DFT results

| Compound | Symmetry | Case | Theory | V/N [A^3/atom] | observed |
|---|---|---|---|---|---|
| Sr2Pd2Al | Fdd2, no. 43 | +1% biaxial strain in the (001) plane | PET-OMat-S (machine-learned potential) | 25 | unstrained Sr2Pd2Al (Fdd2): volume 24.52 Å³/atom (293 K, diffraction) |
| Ti2Co4AlIr | P4/mmm, no. 123 | - | DFT-r2SCAN | 12 | - |
| cubic perovskite strontium ferrate(IV) | Pm-3m, no. 221 | - | DFT-r2SCAN | 11 | - |
| TaV3Co4Ge4 | Pm, no. 6 | - | MACE-MPA-0 (machine-learned potential) | 13 | - |